DFT results

## hexagonal BeRbAs (#194)
r2SCAN+rVV10 results
V/N: 24.1 A^3/atom

## orthorhombic Na$_{2}$CsBO$_{3}$ (#59)
GGA-PBE results
V/N: 15.0 A^3/atom
lab value: volume = 14.52 Å³/atom (diffraction)

## trigonal MgBi$_{4}$Te$_{7}$ (#164)
r2SCAN+rVV10 results
V/N: 33.6 A^3/atom

## orthorhombic Ni$_{3}$Rb$_{2}$S$_{4}$ (#69)
GGA-PBE results
V/N: 23.4 A^3/atom

## wurtzite-stannite CdLi$_{2}$GeS$_{4}$
HSEsol results
V/N: 20.8 A^3/atom
lab value: volume = 21.10 Å³/atom (296 K, diffraction)

## tetragonal Pt$_{2}$Ac (#141)
r²SCAN results
V/N: 24.7 A^3/atom

## Zr3TaB6 (Amm2)
GGA-PBE results
V/N: 11.1 A^3/atom

## rhombohedral Co$_{2}$Ni$_{2}$MgO$_{5}$ (#166)
r2SCAN+U results
V/N: 9.4 A^3/atom

## orthorhombic IrTh (#62)
GGA-PBE results
V/N: 23.7 A^3/atom

## monoclinic MoCsP$_{2}$Te$_{7}$ (#5)
r²SCAN results
V/N: 38.8 A^3/atom

## orthorhombic AcGdO$_{3}$ (#62)
r²SCAN results
V/N: 16.5 A^3/atom

## tetragonal Cr$_{2}$CaLi$_{2}$F$_{8}$ (#89)
r2SCAN+U results
V/N: 11.8 A^3/atom

## hexagonal SnAlTi$_{4}$C$_{2}$ (#187)
r²SCAN results
V/N: 14.4 A^3/atom

## spinel Cr$_{2}$HgO$_{4}$
r2SCAN+U results
V/N: 11.8 A^3/atom
lab value: volume = 11.53 Å³/atom (293 K, diffraction)

## rhombohedral CuNaCl$_{2}$ (#166)
r2SCAN+rVV10 results
V/N: 24.9 A^3/atom

## monoclinic HfMgK$_{2}$S$_{4}$ (#10)
r2SCAN+rVV10 results
V/N: 22.5 A^3/atom

## MnSbOF5 (P1)
r2SCAN+U results
V/N: 14.1 A^3/atom

## KBiF6 (No. 87)
PBE0 results
V/N: 25.2 A^3/atom
lab value: KBiF6 (P-4c2): volume = 17.33 Å³/atom (diffraction)

## orthorhombic Pb$_{2}$NiY (#63)
r²SCAN results
V/N: 23.0 A^3/atom

## rhombohedral PbRbBr$_{3}$ (#148)
r²SCAN results
V/N: 41.7 A^3/atom

## tetragonal NbLuBa$_{2}$O$_{6}$ (#87)
r²SCAN results
V/N: 14.7 A^3/atom

## cubic MgS$_{2}$ (#205)
r²SCAN results
V/N: 19.0 A^3/atom

## KBaLaWO6 (F-43m)
r²SCAN results
V/N: 15.8 A^3/atom

## tetragonal PdCs$_{2}$Cl$_{6}$ (#139)
r2SCAN+rVV10 results
V/N: 28.1 A^3/atom